- rutile (TiO2): HSE06 volume 10 Å³ per atom [expt.: volume = 10.41 Å³/atom (diffraction)]
- Ni2MnFe (P4/mmm), 1/1 SL: PET-OMat-S (machine-learned potential) (remark: not the ground state) volume 11 Å³ per atom
- LaScAl4 (Pmma), 2/2 SL: PBEsol volume 20 Å³ per atom
- Ba2PtCuBi2 (P-6m2): r²SCAN volume 31 Å³ per atom
- MgPb2SnSe2S2 (Cm), 1/1 SL: MACE-MPA-0 (machine-learned potential) volume 26 Å³ per atom
- MoCr5Al2 (P-4m2): MACE-MPA-0 (machine-learned potential) volume 13 Å³ per atom
- LaAg2AlPb (I4mm), 1 + 1 superlattice: r²SCAN volume 24 Å³ per atom
- cubic CaGeO3 perovskite: MACE-MPA-0 (machine-learned potential) volume 11 Å³ per atom [expt.: CaGeO3 (Pnma): volume = 10.32 Å³/atom (diffraction)]
- CuAu-ordered AlGaN2 (P-4m2), 1 + 1 superlattice: PBEsol volume 11 Å³ per atom
- W (Im-3m): r²SCAN volume 16 Å³ per atom [expt.: volume = 15.85 Å³/atom (298 K, diffraction)]
- Ca4LaLuGe2N2 (P4/mmm), 1/1 SL: SevenNet-0 (machine-learned potential) volume 22 Å³ per atom
- orthorhombic LaTaO4: r²SCAN volume 14 Å³ per atom [expt.: volume = 13.72 Å³/atom (diffraction)]
- ZrNbMo2Si2 (Pmn21): HISS volume 16 Å³ per atom
- Co4ZrTiSi4 (Pmmn), 2/2 SL: PBEsol volume 13 Å³ per atom
- LaScAg2Cd2P4 (P3m1), 2/2 SL: r²SCAN volume 21 Å³ per atom
- SrCuSi2 (Cmcm): HSE06 volume 19 Å³ per atom
- Hg5ZnS2Te4 (P3m1): r²SCAN volume 31 Å³ per atom
- TiTcNiAl (F-43m): r²SCAN volume 13 Å³ per atom
- SrSnN2 (I-42d): HSE06 volume 17 Å³ per atom
- La2Ir3NiP4 (P-4m2): MACE-MPA-0 (machine-learned potential) volume 17 Å³ per atom
- Rb2Al2AsP (P2/c), 2 + 2 superlattice: PBEsol volume 26 Å³ per atom
- WRh2Co (Ama2): SevenNet-0 (machine-learned potential) volume 14 Å³ per atom
- Hf2Zr2C (P4/mmm), 3 + 3 superlattice: r²SCAN volume 19 Å³ per atom
- Y2ScGaC (P4/mmm): PET-OMAD-S (machine-learned potential) volume 21 Å³ per atom